Computed values

Task: estimate the r2SCAN result for La2W2N5H (Amm2, No. 38).
Answer: volume 12.5 Å³/atom

Q: What does r2SCAN give for Sc2RuCu2 (I4/mmm, No. 139)?
A: The volume is 15.5 Å³/atom.

Task: estimate the r2SCAN+rVV10 result for LiBaDyTe3 (Cmcm, No. 63).
Answer: volume 31.8 Å³/atom

Task: estimate the r2SCAN result for BaAu2GaSi (P4/nmm, No. 129).
Answer: volume 21.9 Å³/atom

Q: What does r2SCAN give for Ta3W2Fe (P4/mmm, No. 123)?
A: The volume is 16.1 Å³/atom.

Task: estimate the r2SCAN result for ScZrCo10 (Pmmm, No. 47).
Answer: volume 12.9 Å³/atom

Q: What does r2SCAN give for LaSc2 (R-3m, No. 166)?
A: The volume is 28.2 Å³/atom.

Task: estimate the r2SCAN result for Mg3ZrNi8 (R3m, No. 160).
Answer: volume 13.0 Å³/atom

Task: estimate the r2SCAN result for Zr2TcPd (Fm-3m, No. 225).
Answer: volume 18.0 Å³/atom

Q: What does r2SCAN give for BaAg2Ge2 (I4/mmm, No. 139)?
A: The volume is 23.0 Å³/atom.
As measured, it has a volume of 22.42 Å³/atom (diffraction).

Q: What does r2SCAN+U give for Ruddlesden–Popper Sr2LaMn2O7?
A: The volume is 12.5 Å³/atom.

Task: estimate the r2SCAN+rVV10 result for Rb2La2PaS6 (C2/m, No. 12).
Answer: volume 32.2 Å³/atom

Q: What does r2SCAN give for Zr2MoZn (P4/mmm, No. 123)?
A: The volume is 18.6 Å³/atom.

Q: What does r2SCAN give for MoNi2Pd (P4/mmm)?
A: The volume is 12.8 Å³/atom.

Q: What does r2SCAN give for ScZnIn2 (Cmcm, No. 63)?
A: The volume is 20.5 Å³/atom.

Q: What does r2SCAN give for IrZnGe2 (Cmcm, No. 63)?
A: The volume is 16.0 Å³/atom.